DFT results

According to SevenNet-0 (machine-learned potential), LaNiO2 (P4/mmm) has a V/N of 13.4 Å³ per atom.
According to GGA-PBEsol, rhombohedral ordered Hg0.25Zn0.75Se0.5Te0.5 (R3m, #160) (uniaxial strain ∥ [1-100]: +1%) has a V/N of 26.7 Å³ per atom.
At the r2SCAN+rVV10 level, SnSi3 (C2/m) shows a V/N of 23.2 Å³ per atom.
In the lab, CsSbS2 (P21/c) shows a volume of 32.64 Å³/atom (diffraction). According to HSE06 hybrid DFT, rhombohedral CsSbS2 (R-3m, #166) has a V/N of 29.0 Å³ per atom.